Simulation summary

Task: estimate the HSE06 hybrid DFT result for RbIO3 in Pmn21.
Answer: calculated VBM–CBM gap 4.1 eV
Experimentally, RbIO3 (R3m) has a band gap of 4.0 eV (powder).

Task: estimate the HISS result for Rb2CdSnTe4 in I-42m.
Answer: calculated VBM–CBM gap 1.9 eV

Task: estimate the HSE06 hybrid DFT result for Ni$_6$GaAl$_5$(010) in Cmmm, #65 (t$_{film}$ = 6.1 Å).
Answer: calculated VBM–CBM gap 0.0 eV

Task: estimate the HSE06+D3(BJ) result for a nanosheet of SbP in P$\bar{1}$, #2 (2-layer).
Answer: calculated VBM–CBM gap 0.0 eV